V<sub>2</sub>Ag<sub>3</sub>LiK<sub>2</sub>O<sub>8</sub> in P-4, +2% biaxial strain in the (001) plane, other dimensions held; HSE06; theoretical E<sub>gap</sub>: 3.14 eV
PbRuBa<sub>2</sub>S<sub>6</sub> in P4/mmm; r²SCAN; total magnetic moment per atom: 0.31 μ_B/atom
KClF<sub>6</sub> in R-3m, +1.6% biaxial strain in the (11-20) plane, other dimensions held; DSH; theoretical lowest direct bandgap: 7.211 eV
copper(II) selenide in C2/m; PBEsol; heat of formation: -0.08 eV/atom [experiment: CuSe (P63/mmc): formation enthalpy -41 kJ/mol (298 K, thermochemical tables)]
Fe<sub>3</sub>HoB<sub>2</sub> in P6/mmm; HISS (remark: doubtful); DOS near E<sub>F</sub> (about ±0.2 eV): 0.534 states/eV per atom
CdAg<sub>2</sub>SiSeTe<sub>3</sub> in Aem2, Cm order with 42% unlike pairs; PBE0-1/3; theoretical E<sub>gap</sub>: 2.19 eV
PbSrBa<sub>2</sub>S<sub>4</sub> in P2/m, on the lattice of Ba2SrCaS4; PBEsol; G<sub>Hill</sub>: 29.24 GPa; Hill-averaged Young's modulus: 75.17 GPa; ν (Hill average): 0.285; longitudinal acoustic velocity (polycrystalline average): 4.340 km s⁻¹; isotropic aggregate V<sub>S</sub>: 2.379 km s⁻¹
Sn<sub>2</sub>TiIn<sub>3</sub>O<sub>6</sub> in C2/m, C2/m order with 56% unlike pairs; PBEsol; V/N: 15.0 Å^3/atom
NiPdPtFe<sub>5</sub> in Amm2, +1% biaxial strain in the (001) plane; PBEsol; V/N: 12.3 Å^3/atom
BaHfN2O8 in P-3; HSE06; volumetric mass density: 5.261 g/cm³; avg. NN distance r<sub>NN</sub>: 1.535 Å; unit-cell parameter a: 4.708 Å; c lattice constant: 7.759 Å; average nearest-neighbor distance at the 12-coordinate Ba site: 2.946 Å
Al<sub>5</sub>GaSbAs<sub>5</sub> in Pmm2; r²SCAN; electron effective mass m*: 0.30 m₀
Cs2Ru4As3P in Amm2; HSE06; heat of formation: -0.57 eV/atom